Computed values

RbMgWN3 [Cmcm] by HSE06 => theoretical min. direct gap 1.85 eV
AuTaN2 [P-1, No. 2] by HSE06 => theoretical min. direct gap 1.49 eV, theoretical Eg (with SOC) 1.02 eV
RbNaTeO3 [P21/c, No. 14] by HSE06 => theoretical min. direct gap 4.90 eV
HgVO3 [P-1, No. 2] by HSE06 => theoretical min. direct gap 3.09 eV
ordered Ba0.5Sr0.5Be2N2 [P4/mbm, No. 127] by HSE06 => theoretical min. direct gap 2.61 eV, theoretical Eg (with SOC) 2.60 eV
Sr10Ca2Ga4Al10O32Te [I-4, No. 82] by HSE06 => theoretical min. direct gap 2.59 eV, theoretical Eg (with SOC) 2.40 eV
HfO2 [Pbca, No. 61] by HSE06 => theoretical min. direct gap 5.68 eV [experiment: HfO2 (monoclinic, P21/c): smallest direct gap 5.61 eV (powder, 300 K, diffuse reflectance)]
Rb4Nb4SbO6(B2O5)3(BO3) [P1, No. 1] by HSE06 => theoretical min. direct gap 4.53 eV, theoretical Eg (with SOC) 4.48 eV
Cs2InGaTeS3 [Cm] by HSE06 => theoretical min. direct gap 3.36 eV
alpha-LaB3O6 by r2SCAN => theoretical min. direct gap 5.46 eV
P2Te3 [P21/c, No. 14] by HSE06+D3 => theoretical min. direct gap 1.27 eV, theoretical Eg (with SOC) 1.09 eV, D_calc 5.60 g/cm^3, formation energy with respect to competing phases 135 meV/atom
SrY2Al2O7 [I4/mmm, No. 139] by HSE06 => theoretical min. direct gap 5.88 eV
Al2GeO5 [C2/c, No. 15] by HSE06 => theoretical min. direct gap 6.28 eV, theoretical Eg (with SOC) 6.26 eV, D_calc 4.78 g/cm^3, formation energy with respect to competing phases 33 meV/atom
OsAsP [Pmn21, No. 31] by HSE06 => theoretical min. direct gap 1.69 eV, theoretical Eg (with SOC) 0.99 eV
Bi4AuMo2ReO16 [P1, No. 1] by HSE06 => theoretical min. direct gap 1.69 eV
Li3Nb2WO6 [P-1] by r2SCAN => theoretical min. direct gap 1.22 eV
rock-salt SnTe [Fm-3m] by HSE06 => theoretical min. direct gap 0.17 eV, theoretical Eg (with SOC) 0.07 eV [experiment: band gap 0.18 eV, band gap 0.18 eV (NaCl type, 300 K)]
CuAlSi2As4 [I-4, No. 82] by HSE06 => theoretical min. direct gap 1.43 eV, theoretical Eg (with SOC) 1.38 eV, D_calc 4.38 g/cm^3, formation energy with respect to competing phases -11 meV/atom
NaGe2N3 [Cmc21, No. 36] by HSE06 => theoretical min. direct gap 4.13 eV, theoretical Eg (with SOC) 4.00 eV
perovskite GdScO3 by HSE06 => theoretical min. direct gap 6.19 eV
Sr9Bi2Te6 [C2/m, No. 12] by HSE06 => theoretical min. direct gap 0.64 eV
MgBe3Te4 [P63mc, No. 186] by HSE06 => theoretical min. direct gap 3.00 eV
BaLaZnTaO6 [P21, No. 4] by HSE06 => theoretical min. direct gap 5.65 eV, D_calc 7.73 g/cm^3
Hg3Sb2O2F12 [R-3m, No. 166] by HSE06 => theoretical min. direct gap 2.55 eV, theoretical Eg (with SOC) 2.53 eV
ordered K0.5Li0.5ScTe2 [Cmcm, No. 63] by HSE06 => theoretical min. direct gap 1.61 eV, theoretical Eg (with SOC) 1.01 eV
GeOF2 [Pnma, No. 62] by HSE06 => theoretical min. direct gap 5.29 eV
Bi2GeMoO8 [P21/m, No. 11] by HSE06 => theoretical min. direct gap 4.32 eV
ordered Hf0.75Zr0.25O2 [P-1, No. 2] by HSE06 => theoretical min. direct gap 5.58 eV
6H-BaTcO3 [P63/mmc, No. 194] by HSE06 => theoretical min. direct gap 3.00 eV
K3Sr2Ca2Bi3F20 [I41/amd, No. 141] by HSE06 => theoretical min. direct gap 6.05 eV
Mg6TiO8 [C2/m] by HSE06 => theoretical min. direct gap 4.44 eV, D_calc 3.60 g/cm^3, formation energy with respect to competing phases 21 meV/atom
Ba3Ru2O9 [Cmcm] by HSE06 => theoretical min. direct gap 0.93 eV